DFT results

Crystal  Symmetry  Case  experimental value  Theory  Remark  Result
Pd2Cu3  C2/m  gold-on-palladium substitution, site fraction 1/12  -  r2SCAN  -  lattice constant a 8.225 Å; lattice constant b 3.769 Å; unit-cell edge length c 5.828 Å; mean dopant-site bond length (CN = 12) 2.670 Å; relative variation of the volume per atom 0.675 %
rocksalt manganese mononitride  Fm-3m  fluorine-on-nitrogen substitution, site fraction 1/16  -  r2SCAN  not the ground state  lattice constant a 4.229 Å; mean dopant-site bond length (CN = 6) 2.228 Å; relative variation of the volume per atom 2.425 %
Ba2CoSi2O7  P-421m  -  a = 8.171, c = 5.337 Å (293 K, diffraction)  HSE06  -  lattice constant a 8.234 Å; unit-cell edge length c 5.419 Å
Co4Pt3Pd  P4/mmm  -  -  PBEsol  -  lattice constant a 2.653 Å; unit-cell edge length c 14.65 Å